Fe5Ag4Ni (space group Pmmm) / HISS / electronic density of states near the Fermi level (within about 0.4 eV): 0.311 states/eV per atom / spin polarization near EF: -35.17 % / maximum atom-resolved spin moment: 3.368 μ_B
Ba2Cd2As3 (space group C2/m), Cu substituting for Cd (site 2 of 2), 1 in 12 / PET-OMat-S (machine-learned potential) / substitutional energy: 0.69 eV
LiH2N, point defect Ni_Li in a sheet, x_Ni = 8.33% / HSE12s / calculated largest gap near EF: 3.456 eV / calculated energy gap between occupied and unoccupied states: 3.456 eV / net spin magnetic moment per cell: 1 μ_B / maximum atom-resolved spin moment: 1.011 μ_B
Pt3GeBi5 (space group P31m, #157), (10-10) facet, t_film = 17.1 Å / DFT (r2SCAN) (remark: doubtful) / electronic density of states near the Fermi level (within about 0.2 eV): 0.376 states/eV per atom
CsVMo2O8 (space group P-3m1), (10-10) surface, 4.9 Å film / PBEsol+SOC / maximum atom-resolved spin moment: 0.700 μ_B / maximum absolute local orbital moment: 0.003 μ_B
Mg3TiRh4 (space group R-3m, #166), (11-20) facet, t_film = 6.5 Å / r²SCAN+D3(BJ) / work function φ: 4.34 eV
Li5AlS4 (space group P2_1/m, #11), point defect Ge_Al, on 1 of 4 sublattice sites / PBEsol+D3(BJ) (remark: doubtful: it includes the strain energy of another functional's geometry) / substitutional energy: 2.98 eV
SrMg3SnN4 (space group Cm) / DFT (PBEsol) / average volume per atom: 14.1 Å³ per atom
VPd2Zn (space group P4/mmm, #123) / DFT (PBEsol) / average volume per atom: 13.7 Å³ per atom
AlB2-type scandium diboride / hybrid DFT (HSE06) / electronic density of states near the Fermi level (within about 0.4 eV): 0.223 states/eV per atom
Y2Al (space group Pnma, #62), (001) facet, t_film = 14.1 Å / mBEEF (remark: doubtful: it includes the strain energy of another functional's geometry) / surface energy: 1.23 J m-2
BaYZn2Ge2 (space group P63/mmc), Ag substituting for Zn, 1 in 12 / hybrid DFT (HSE06) / electronic density of states near the Fermi level (within about 0.4 eV): 0.436 states/eV per atom
LiCaBi (space group Pnma, #62), (100) facet, t_film = 15.4 Å / DFT (LDA) / IP: 3.53 eV
K2LiInAs2 (space group Cmce, #64) / hybrid DFT (HSE06) / average volume per atom: 26.9 Å³ per atom [experiment: volume = 26.55 Å³/atom (diffraction)]
BaAs3 (space group P2_1/c, #14), (100) facet, t_film = 12.9 Å / r²SCAN+D3(BJ)-ATM / IP: 3.76 eV
MgCd2Zn3Te6 (space group Pm, #6), point defect Hg_Zn (site 3 of 3), on 1 of 12 sublattice sites / SevenNet-0 (machine-learned potential) / substitutional energy: 0.59 eV